Calculated properties

When pyrochlore Y$_{2}$Ti$_{2}$O$_{7}$(111) is calculated with r2SCAN (remark: may be polar), the surface energy per unit area is 1.4 J/m2.
We ran r2SCAN on CrB-type ScGa and found that its B$_{0}$ is 83 GPa.
When the nickel germanide Ni$_{2}$Ge (space group P6$_{3}$/mmc, #194) is calculated with PBEsol+DMFT at 600 K with a fixed double counting, the smaller of the magnetic-ion shares of the valence and conduction band edge states in DMFT, taken as 0 when no gap exists or a wide band sets it is 0.00 %.
When Ba2PtH6 (space group Cmce) is calculated with an optimally tuned hybrid with spin-orbit coupling, the calculated band gap is 3.0 eV.
When the praseodymium iron cobalt germanide Pr$_{2}$Fe$_{3}$CoGe$_{4}$ (space group P$\bar{4}$m2, #115) is calculated with r2SCAN, the density ρ is 7.50 g/cm^3, the energy relative to competing phases is 51 meV per atom and the electronic density of states at the Fermi level N(E$_{F}$) is 0.44 per eV per atom.
When the hafnium zirconium nitride HfZr$_{3}$N (space group Pmn2$_{1}$, #31) is calculated with r2SCAN, the calculated band gap is 0.0 eV.
We ran r2SCAN+U on the calcium copper fluoride CaCuF$_{4}$ (space group I4/mcm, #140) and found that its cell volume per atom is 12 A^3/atom. In the lab, it shows a volume of 12.43 Å³/atom (diffraction).
When the (1-21) surface of Fe13Ge2 (space group P-1) is calculated with r2SCAN, the surface energy per unit area is 2.1 J/m2.
When tetragonal YPO$_{4}$ is calculated with r2SCAN, the cell volume per atom is 12 A^3/atom. When it is measured, the volume is 11.87 Å³/atom (diffraction).
When Mn$_{2}$O(PO$_{4}$) (space group C2/c, #15) is calculated with r2SCAN+U, the B$_{0}$ is 137 GPa.
We ran HSE06 on Ca$_{2}$OI$_{2}$ (space group Ibam, #72) and found that its calculated band gap is 4.5 eV.
When monoclinic Ca4AsBr5 (space group No. 12) is calculated with r2SCAN, the magnetic moment per atom is 0.0 μB/atom.
When intermetallic PrSn$_{2}$ (space group Cmmm, #65) is calculated with r2SCAN+rVV10, the shear modulus is 32.2 GPa and the Young's modulus is 82 GPa.
When NaTlS3 (space group Cmc21) is calculated with the Wannier-Mott model (on r2SCAN's masses and permittivity) (remark: by the Wannier-Mott model), the S$_{1}$ exciton binding energy on the G₀W₀ band structure is 0.046 eV.
When Sb2TeSe2 (space group C2/m) is calculated with HSE06, the calculated band gap is 0.7 eV.
We ran r2SCAN on the lead tin oxide PbSnO$_{4}$ (space group Cmmm, #65) and found that its cell volume per atom is 13 A^3/atom.
When Mg6Ge2Si (space group Immm) is calculated with HSE06, the calculated min. direct gap is 0.78 eV and the calculated band gap with SOC is 0.48 eV.
We ran HSE06, with r2SCAN's spin-orbit correction on the potassium tin arsenide KSn$_{3}$As$_{3}$ (space group Pnma, #62) and found that its calculated band-gap energy (E$_{g}$) in the PV cell is 0.86 eV.
We ran r2SCAN+rVV10 on the (10-12) surface of Si3Te2Se (space group P-3m1) and found that its electron work function is 4.0 eV.
When intermetallic Sc$_{2}$Fe$_{3}$Ir (space group R$\bar{3}$m, #166) is calculated with r2SCAN, the cell volume per atom is 15 A^3/atom.
We ran an optimally tuned hybrid on LiCaMgSiN$_{3}$ (space group C2/m, #12) and found that its calculated band gap is 4.8 eV. As measured, LiCaMgSiN3 (C2/m) has a band gap of 4.6 eV (powder, doped, UV/vis reflectance edge).
When the potassium iron selenide K$_{3}$Fe$_{2}$Se$_{4}$ (space group Pnma, #62) is calculated with r2SCAN+rVV10, the shear modulus is 13 GPa and the Young's modulus is 34 GPa.
When cubic perovskite SrFeO3 (space group Pm-3m) (u: 7.5, double counting: following, bands: pbesol, kelvin: 600) is calculated with PBEsol+DMFT at 600 K with U = 7.5 eV and no U on the anions, paramagnetic, the DMFT spectral gap in the paramagnetic state is 0.0 eV, the largest long-time local moment (z component, paramagnetic DMFT) is 3.43 μ_B and the largest DMFT instantaneous on-site magnetic moment (z component) is 3.635 μ_B. As measured, SrFeO3 (Pm-3m) has a band gap of 0.0 eV (film, ellipsometry).
When intermetallic Re$_{3}$Fe (space group Pm$\bar{3}$m, #221) is calculated with r2SCAN+DMFT at 600 K with a fixed double counting, paramagnetic, the DMFT spectral gap in the paramagnetic state is 0.0 eV, the DMFT mass renormalization is 1.41, the DMFT Sommerfeld coefficient C$_{el}$/T per formula unit is 10.6 mJ/(mol K²), the largest DMFT instantaneous on-site magnetic moment (z component) is 1.86 μ_B and the largest long-time local moment (z component, paramagnetic DMFT) is 0.57 μ_B.
We ran HSE06 on BaCaPb (space group Pnma) and found that its calculated band gap is 0.6 eV.
We ran AFQMC on cohesion (against r2SCAN+rVV10) on PbS2 (space group P-3m1) and found that its AFQMC correction to the cohesive energy is 0.01 eV per atom.
We ran r2SCAN on intermetallic FeCo$_{5}$Ga$_{2}$(100) (space group P4/mmm, #123) and found that its surface energy per unit area is 2.1 J/m2.
We ran r2SCAN on intermetallic Zr$_{6}$Pd$_{7}$Al$_{16}$(331) (space group Fm$\bar{3}$m, #225) and found that its surface energy per unit area is 1.8 J/m2.
When CuPt-ordered InGaP$_{2}$ is calculated with G0W0@r2SCAN (with r2SCAN's spin-orbit coupling added), the calculated spin-orbit-corrected G0W0 minimum direct gap is 1.61 eV and the calculated energy difference between the lowest direct and fundamental quasiparticle gaps (G₀W₀ including spin–orbit coupling) is 0.00 eV.
We ran r2SCAN on lacunar spinel GeV$_{4}$S$_{8}$ (remark: the magnetic order is undecided) and found that its maximum local magnetic moment is 1.38 μ_B and its μ$_{0M}$ is 0.00 T. Experimentally, it has an ordered moment of 0.5 μB (for V, neutron diffraction).
We ran HSE06 on Mg$_{6}$GeO$_{8}$ (space group Fm$\bar{3}$m, #225) and found that its ΔE$_{f}$ is -2.6 eV per atom.
When a (111) slab of calcium zirconium nitride Ca$_{4}$ZrN$_{4}$ (space group P$\bar{1}$, #2) is calculated with r2SCAN+rVV10, the surface energy per unit area is 1.4 J/m2.